| crystal | space group | system | method | result | observed |
|---|---|---|---|---|---|
| γ′-Co4N | - | (001) in-plane biaxial strain of +1.5% | PBEsol+SOC | electronic density of states near the Fermi level (within about 0.2 eV) 1.367 states/eV per atom; largest local magnetic moment (spin contribution) 1.914 μB; largest absolute orbital contribution to an atom's magnetic moment 0.150 μB | Co4N (Pm-3m): ordered moment = 1.43 μB (film, for Co, 300 K, XMCD) |
| F6 In1 V1 Zn1 | No. 149 | spins antiparallel between neighbouring (10-11) planes | GGA-PBEsol | V/N 15.9 Å³/atom | - |